DFT results

Crystal; Symmetry; Case; Functional; Average volume per atom [Å³/atom]; experimental value
GaBPSb; P3m1, trigonal; -; DFT-PBEsol; 18.9; -
SnAuLa; P63mc, hexagonal; -; SevenNet-0 (machine-learned potential); 26.8; -
4H-silver; -; (0001) plane strained biaxially by -3%; DFT (LDA); 15.7; unstrained Ag (P63/mmc): volume 18.04 Å³/atom (diffraction)
antifluorite sodium oxide; -; -; DFT (LDA); 13.3; volume 14.25 Å³/atom (diffraction)
TiSiC2; P-4m2; -1% biaxial strain in the (110) plane; MACE-MPA-0 (machine-learned potential); 11.7; -
NbFeSb; F-43m; at 3 GPa; DFT-PBEsol; 16.7; -
cristobalite-like boron phosphate; -; -; MACE-MPA-0 (machine-learned potential); 11.1; volume 10.38 Å³/atom (diffraction)
BN (boron nitride); P-6m2, hexagonal; (0001) plane strained biaxially by -3%; GFN1-xTB (tight binding); 8.8; unstrained BN (F-43m): volume 5.91 Å³/atom (diffraction)
zincblende gallium nitride; -; -; DFT-PBEsol; 11.4; GaN (P63mc): volume 11.52 Å³/atom (diffraction)
β-GaNi; -; -; DFT-PBEsol; 11.9; volume 12.09 Å³/atom (diffraction)
TiWC2; P-6m2; -; DFT-r2SCAN; 10.5; -
Ru2CaP2; I4/mmm, tetragonal; -; DFT-PBEsol; 15.7; -
Al2GaP2Sb; P3m1, trigonal; ε_[0001] = +3%, uniaxial; DFT (LDA); 22.9; -
MoRu; R-3m, rhombohedral; -; DFT-PBEsol; 14.4; -
α-Ti; P63/mmc; -; MEAM (force field); 17.4; volume 17.66 Å³/atom (diffraction)
scheelite-type NaO4Re; -; -; DFT-PBEsol; 13.9; -